Calculated properties

| Formula | Symmetry | Case | Functional | Remark | Result | experiment |
|---|---|---|---|---|---|---|
| AgZnGa | P3m1, #156 | (11-20) face, film thickness 8.8 Å | hybrid DFT (HSE06) | - | theoretical energy gap 0.00 eV | - |
| NbNi3 | R-3m, #166 | (0001) face, film thickness 12.8 Å | HSE12 | - | theoretical energy gap 0.00 eV | - |
| SrZn2Sn2 | P21/m | (100) surface, 4.7 Å film | DFT (r2SCAN) | - | E_surf 0.64 J m-2 | - |
| CaPb | P4/mmm | - | DFT (PBEsol) | - | formation energy -0.57 eV per atom | formation enthalpy = -28.6 kcal/mol, or -0.62 eV/atom (298 K) |
| CoNi3 | Imm2 | (100) surface, 7.3 Å film | DFT (LDA) | - | magnetic moment 0.96 μ_B/atom | - |
| BaAgBi | P4/nmm, #129 | (100) face, film thickness 7.5 Å | r²SCAN+D3(BJ)-ATM | - | conduction band minimum below the vacuum level 3.07 eV | - |
| La2YNi | P4mm | - | DFT (r2SCAN) | - | formation energy -0.11 eV per atom | - |
| fergusonite LaNbO4 | C2/c, #15 | substitutional vanadium impurity at the La site, substitution level 1/4 | RS-DDH | doubtful | theoretical widest gap in the density of states around E_F 3.862 eV | undoped LaNbO4 (monoclinic fergusonite, C2/c): band gap = 4.35 eV (powder, UV-vis diffuse reflectance) |
| TaSn4S5Se5 | Cm, #8 | 2D slab, 2 layers thick | SG4 | - | DOS within ~0.2 eV of E_F 0.115 states/eV per atom | - |
| La2Sb | Pnma, #62 | (110) face, film thickness 8.1 Å | DFT (r2SCAN) | - | mean nearest-neighbor separation 3.236 Å; film thickness (nucleus to nucleus) 7.528 Å; shortest nearest-neighbor distance 3.173 Å | - |
| chalcopyrite MgSiAs2 | - | substitutional Pt impurity at the Si site, substitution level 1/16 | DD-RSH-CAM | - | net spin magnetisation per cell 2 Bohr magnetons; largest on-site spin moment 0.433 Bohr magnetons | - |
| Sr3Al2O6 | I4/mmm, #139 | - | DFT (PBEsol) | - | B_0 131 GPa | - |
| TiFe2Ga | Fm-3m | (110) surface, 4.1 Å film | DFT (LDA) | doubtful | spin polarization around the Fermi energy -54.88 % | - |
| SrH12O6Cl2 | P321, #150 | substitutional Te impurity at the Cl site, substitution level 1/4 | r²SCAN+D3(BJ) | - | net spin magnetisation per cell 1 Bohr magnetons; largest on-site spin moment 0.389 Bohr magnetons | - |
| PbSnS2 | P-1, #2 | - | DFT (r2SCAN) | - | cell length a 4.165 Å; b 7.203 Å; cell length c 7.248 Å | - |
| La2Ni2O5 | P42/m | - | hybrid DFT (HSE06) | - | formation energy -2.50 eV per atom | - |